Sr2CdO2ClBr (I4mm), on the lattice of Sr2ZnO2ClBr by DFT-PBEsol → min. optical phonon freq. at Γ (imag. as negative) -161.0 1/cm, average high-frequency dielectric constant 4.136, polarization-averaged long-wavelength refractive index 2.034, optical anisotropy Δn (ne − no) 0.016
Zn5S4Te (Imm2) by TASK → harmonic mean of the directional hole effective masses 0.445 m0
Rh2ZnGa (P4/mmm) by PET-MAD-S 1.6 (machine-learned potential) → V/N 13.4 Å3/atom
paramontroseite vanadium dioxide (Pnma), +1.8% shear, axes [001] and [100] by BEEF-vdW → net magnetization 0.33 Bohr magnetons per atom
YCuSn (P6_3mc) by DFT-HSE06 → min. optical phonon freq. at Γ (imag. as negative) 100.6 1/cm
Cs3KH4S4 (R3m) by DFT-r2SCAN → me* 0.41 m0
Li2SnGeSe3S (Cm), biaxially strained by -0.8% in the (100) plane by optB86b-vdW → computed direct gap Eg,dir 1.697 eV
Au6Zn2Cu (P-1) by DFT-r2SCAN → heat of formation -0.14 eV per atom
ordered Mg0.25Zn0.75O (I4/mmm) by DFT-PBEsol → heat of formation -1.75 eV per atom
CsIrS2 (R3m) by DFT (LDA) → V/N 21.2 Å3/atom
L10 NiFe, +1.5% biaxial (110) strain at constant perpendicular cell length by DFT (LDA) → net magnetization 1.63 Bohr magnetons per atom [measured: unstrained NiFe (alloy, Fm-3m): saturation moment per atom = 1.64 μB (magnetic induction)]
chalcopyrite AgInSe2 (I-42d), +1.5% biaxial strain in the (110) plane, other dimensions held by DFT-r2SCAN (remark: without LO-TO splitting) → highest Γ-point phonon frequency 198 1/cm [measured: unstrained AgInSe2 (I-42d): highest zone-centre phonon = 219 cm⁻¹ (single crystal, polarised far-infrared reflectivity at room temperature)]